Crystal; Symmetry; System; Theory; Remark; Result; measured
ZrTi₃Co₄Ni₄Zn₄; I222, no. 23; -; SevenNet-0 (machine-learned potential); doubtful: it relaxed to a cell whose proportions differ from the given one's by over 8%; formation energy -0.4 eV/atom; -
InSbSe2; R-3m; As substituting for Se, 1 in 14; HSE06; doubtful: it includes the strain energy of another functional's geometry; substitution energy 0.6 eV; -
MoPt3; Pmmm; -; r²SCAN; -; volume 15 Å³/atom; -
Cu5Al2Si; I4/mmm; -; PBEsol; -; density of states within about 0.2 eV of the Fermi level 0.282 states/eV per atom; -
Mg₃Gd; Fm3̄m, no. 225; -; PBEsol; not the ground state; volume 24 Å³/atom; volume 24.41 Å³/atom (diffraction)
(100) orthorhombic GdVO₃ surface; -; 8.4 Å thick layer; PBEsol; not the ground state; "mean distance to the nearest neighbour 2.002 Å; distance between the film's outermost nuclei 7.378 Å; shortest distance between two atoms 1.868 Å"; -
BaSr₂CaTe₄; P2/m, no. 10; Cl on the Te site (next to 2 Ba, 1 Ca and 3 Sr), sublattice concentration 1/16; PET-OMat-S (machine-learned potential); -; substitution energy -0.8 eV; -
pyrite-type palladium dinitride; -; -; M06-SX; doubtful: the k-points may have missed a band edge, or a crossing of bands; "calculated widest gap near the Fermi level 0.324 eV; calculated gap between filled and empty levels 0.324 eV"; -
Pd₉Sn₂Bi; P4/mmm, no. 123; -; PBEsol; -; formation energy -0.4 eV/atom; -
MgRh₂NiN; P4/mmm, no. 123; Ga on the Ni site, sublattice concentration 1/6; MACE-MPA-0 (machine-learned potential); doubtful; substitution energy 0.4 eV; -
Hf₃Ge₂; P4/mbm, no. 127; Bi on the Hf site (4-fold site), sublattice concentration 1/18; PET-OMAD-S (machine-learned potential); -; substitution energy 2.4 eV; -
CaV2O6; C2/m; In substituting for V, 1 in 6; PBEsol; -; "lattice constant a 10.66 Å; lattice constant b 3.659 Å; lattice constant c 7.194 Å; mean distance from the doped site to its 5 nearest neighbours 2.093 Å; change in volume per atom 1.525 %"; -